[HSE06] Pd1 Sn1 Ti1 (F-43m), same cell size and shape as HfPdSn: calculated band gap = 0.69 eV
[N12] Na2TlInBr4 (P2/m), -1.5% uniaxial strain along [100]: calculated band gap = 2.56 eV
[PBEsol] RbMgSbI6 (P312), at 4 GPa: calculated band gap = 2.10 eV
[HSE06] Mg4Au2In (R-3m): calculated band gap = 0.00 eV
[HSE06] O8 Ti1 Zr3 (I-42m): calculated band gap = 5.13 eV
[SOGGA11-X] lead metastannate (C2/m): calculated band gap = 4.59 eV [observed: PbSnO3 (Fd-3m): band gap = 2.8 eV (powder, UV-vis diffuse reflectance)]
[SCAN0] YScAlN3 (P3m1), +1.6% uniaxial strain along [1-100]: calculated band gap = 2.34 eV
[HSE12s] Cu1 La1 Sc2 (P4mm): calculated band gap = 0.00 eV
[TASK] Mg2Cd3Se2Te3 (Imm2), at 4 GPa: calculated band gap = 2.64 eV
[optB88-vdW] In1 Pd2 Zr1 (P63/mmc): calculated band gap = 0.00 eV [observed: In1 Pd2 Zr1 (Heusler, Fm-3m): band gap = 0 eV (a metal, no gap)]
[HSE06] CaAuF5 (P-1): calculated band gap = 4.54 eV
[PBEsol] Ca3SiO (Imma), +2% biaxial strain in the (001) plane, other dimensions held: calculated band gap = 0.00 eV [observed: unstrained Ca3SiO (Imma): band gap = 0.87 eV (powder, diffuse reflectance)]
[LAK] Ba1 Ra1 Se2 (P4/mmm), periodic 1/1 multilayer: calculated band gap = 2.62 eV
[r²SCAN] VRh (P2/m), +2% biaxial strain in the (001) plane, other dimensions held: calculated band gap = 0.00 eV
[RS-DDH] Br6 Ga1 Rb1 Zn1 (P312), same cell size and shape as RbZnInBr6: calculated band gap = 4.79 eV
[HSE06] lithium triniobate (Cm), 8 GPa: calculated band gap = 3.92 eV [observed: LiNb3O8 (P21/c) at ambient pressure: band gap = 3.71 eV (powder, diffuse reflectance)]
[HSE06] D0a NbNi3, (010) biaxial strain, ε = +1.6%: calculated band gap = 0.00 eV
[optB86b-vdW] LaHf2NbO8 (I-4): calculated band gap = 3.56 eV
[PBE0+SOC] MgSeO4 (I-4), +1.5% biaxial strain in the (001) plane, other dimensions held: calculated band gap = 7.02 eV
[HSE06] Au3 Ir1 (I4/mmm), same cell size and shape as IrPt3: calculated band gap = 0.00 eV
[AM05] La1 O1 P1 Zn1 (R-3m), -3% axial strain in the [11-20] direction: calculated band gap = 1.14 eV [observed: unstrained La1 O1 P1 Zn1 (phase not stated): optical gap = 1.7 eV (direct allowed; weak absorption tail below 3 eV, assigned with bulk data and calculations, optical absorption)]
[RS-DDH] Gd4 O4 S1 Se1 (C2/m): calculated band gap = 3.69 eV
[HISS] Ru2Rh (I4/mmm): calculated band gap = 0.00 eV
[LDA] Ni5 Pb1 (Cmmm): calculated band gap = 0.00 eV